Q: What does r2SCAN give for the point defect Sc_Ca in Ca-Y-Pt compound Ca2YPt9 [C2/m] (on 1 of 6 sublattice sites)?
A: The length of lattice vector a is 9.246 Å, the unit-cell edge length b is 5.338 Å, the c-axis lattice parameter is 9.370 Å, the average nearest-neighbor distance at the 16-coordinate dopant site is 3.186 Å and the volumetric strain based on volume per atom is -0.541 %.

Q: What does PBEsol give for the Sr-Ni-Ga compound Sr2Ni9Ga [Cmmm]?
A: The length of lattice vector a is 4.997 Å, the unit-cell edge length b is 8.682 Å and the c-axis lattice parameter is 7.793 Å.

Q: What does r2SCAN give for the point defect C_N (site 8 of 8) in tantalum tungsten molybdenum nitride Ta2W5MoN8 [P1] (on 1 of 16 sublattice sites)?
A: The length of lattice vector a is 2.885 Å, the unit-cell edge length b is 6.421 Å, the c-axis lattice parameter is 9.564 Å, the average nearest-neighbor distance at the 6-coordinate dopant site is 2.190 Å and the volumetric strain based on volume per atom is 0.227 %.

Task: estimate the r2SCAN result for Sr6InAl [I4/mmm].
Answer: length of lattice vector a 5.798 Å, c-axis lattice parameter 20.95 Å, D_calc 3.148 g/cm3, mean NN distance 3.634 Å and shortest interatomic distance d_min 3.478 Å

Q: What does r2SCAN give for Ag5ZnSb [P4/mmm]?
A: The length of lattice vector a is 4.090 Å and the c-axis lattice parameter is 8.045 Å.

Q: What does PBEsol give for Eu substituting for Ba in BaZnIn4 [P21/m] (1 in 4)?
A: The length of lattice vector a is 4.622 Å, the unit-cell edge length b is 7.456 Å, the c-axis lattice parameter is 9.170 Å, the average nearest-neighbor distance at the 15-coordinate dopant site is 3.559 Å and the volumetric strain based on volume per atom is -2.000 %.

Q: What does r2SCAN give for Cu substituting for Zn (site 1 of 2) in Zn3V2O8 [Cmce] (1 in 6)?
A: The length of lattice vector a is 6.112 Å, the unit-cell edge length b is 11.57 Å, the c-axis lattice parameter is 8.160 Å, the average nearest-neighbor distance at the 6-coordinate dopant site is 2.097 Å and the volumetric strain based on volume per atom is 0.193 %.

Q: What does PBEsol give for the zinc gallium aluminum oxide ZnGaAlO4 [Imma]?
A: The length of lattice vector a is 5.774 Å, the unit-cell edge length b is 5.849 Å, the c-axis lattice parameter is 8.243 Å, the D_calc is 5.394 g/cm3, the mean NN distance is 1.937 Å and the mean bond length at the Zn site for 4-fold coordination is 1.964 Å.

Task: estimate the r2SCAN result for the point defect Ta_Hf in dihafnium silicide [I4/mcm] (on 1 of 16 sublattice sites).
Answer: length of lattice vector a 6.526 Å, c-axis lattice parameter 5.163 Å, average nearest-neighbor distance at the 15-coordinate dopant site 3.138 Å and volumetric strain based on volume per atom -1.096 %

Measurements on CaSnO3 (R-3) find a = 5.487, c = 15.287 Å (diffraction). Measurements on CaSnO3 (perovskite type, Pnma) find a density of 5.572 g/cm³ (X-ray cell volume).
Q: What does HSE06 give for calcium tin oxide [R-3]?
A: The length of lattice vector a is 5.492 Å, the c-axis lattice parameter is 15.33 Å, the D_calc is 5.145 g/cm3, the mean NN distance is 2.098 Å and the shortest interatomic distance d_min is 2.050 Å.

Q: What does PBEsol give for the point defect Ge_Bi (site 3 of 3) in BiTeO4 [C2] (on 1 of 4 sublattice sites)?
A: The length of lattice vector a is 12.37 Å, the unit-cell edge length b is 5.765 Å, the c-axis lattice parameter is 10.21 Å, the average nearest-neighbor distance at the 5-coordinate dopant site is 1.884 Å and the volumetric strain based on volume per atom is -0.795 %.

Task: estimate the r2SCAN result for the Ti-Ga-Sn compound Ti4Ga5Sn [P4/m].
Answer: length of lattice vector a 6.358 Å, c-axis lattice parameter 4.013 Å, D_calc 6.744 g/cm3, mean NN distance 2.659 Å and shortest interatomic distance d_min 2.622 Å

When CaHg (Pm-3m) is measured, a = 3.75 Å (cubic).
Q: What does r2SCAN give for B2 CaHg?
A: The length of lattice vector a is 3.761 Å, the D_calc is 7.512 g/cm3, the mean NN distance is 3.257 Å and the shortest interatomic distance d_min is 3.257 Å.

Task: estimate the r2SCAN result for the Hf-Mn-Fe compound Hf5MnFe4 [P4/mmm].
Answer: length of lattice vector a 3.126 Å, c-axis lattice parameter 15.69 Å, D_calc 12.69 g/cm3, mean NN distance 2.700 Å and shortest interatomic distance d_min 2.686 Å

Q: What does r2SCAN+rVV10 give for W2Se3Te [P-6m2]?
A: The length of lattice vector a is 3.354 Å and the c-axis lattice parameter is 26.86 Å.

Task: estimate the r2SCAN result for the point defect Pb_Sn (site 1 of 2) in Mg-Sn compound Mg2Sn5 [P4/mbm] (doped with 5% lead).
Answer: length of lattice vector a 10.49 Å, c-axis lattice parameter 3.269 Å and volumetric strain based on volume per atom 1.077 %